Computed values

Compound & Symmetry & System & Functional & Remark & Highest-frequency Γ mode without LO–TO splitting [cm⁻¹] & experiment \\
\hline
Pb$_2$CdSnTe$_4$ & No. 99 & - & optB88-vdW & without LO-TO splitting & 114 & - \\
ZnAlBO$_4$ & No. 82 & +1.6% biaxial strain parallel to (001), zero out-of-plane strain & PBEsol & without LO-TO splitting & 911 & - \\
Nb$_2$W$_5$ & No. 166 & - & PET-MAD-S 1.6 (machine-learned potential) & without LO-TO splitting & 207 & - \\
NaBrF2 & P63/mmc & - & LDA & without LO-TO splitting & 541 & - \\
CsZn4P3 & P4/mmm & +2.4% uniaxial strain along [001] & PBEsol & without LO-TO splitting & 318 & - \\
Ge$_2$As$_2$Te$_5$ & No. 164 & biaxially strained by -1.6% in the (10$\bar{1}$0) plane & rVV10 & without LO-TO splitting & 178 & - \\
AlLaCu & No. 129 & - & PBEsol & without LO-TO splitting & 303 & - \\
SrAu$_2$Al & No. 166 & - & optB88-vdW & without LO-TO splitting & 255 & - \\
CaNiC$_2$ & No. 38 & - & HSE06 & without LO-TO splitting & 1588 & - \\
Sc2AlN3 & I4/mmm & +2.25% uniaxial strain along [001], other dimensions held & PET-MAD-S 1.6 (machine-learned potential) & without LO-TO splitting & 694 & - \\
W$_2$IrRu & No. 139 & in the W$_2$IrCo lattice & MACE-MPA-0 (machine-learned potential) & without LO-TO splitting & 223 & - \\
Ti$_2$Cr & No. 63 & at 4 GPa & PBEsol & without LO-TO splitting & 278 & - \\
LiLuNiSn & No. 216 & biaxially strained by +2% in the (001) plane & HSE06 & without LO-TO splitting & 371 & - \\
CaMgS2 & Cmcm & - & PET-OMAD-S+D3(BJ) (machine-learned potential) & without LO-TO splitting & 389 & - \\
ordered Si$_{0.5}$Ge$_{0.5}$ & No. 38 & +3% [100]/[001] shear strain & PBEsol & without LO-TO splitting & 474 & Si0.5Ge0.5 (diamond-type random alloy, Fd-3m): highest zone-centre phonon = 490 cm⁻¹ (film, 300 K, Raman scattering) \\
In$_2$AlP$_2$As & No. 119 & biaxially strained by +1.6% in the (001) plane & r2SCAN & without LO-TO splitting & 389 & - \\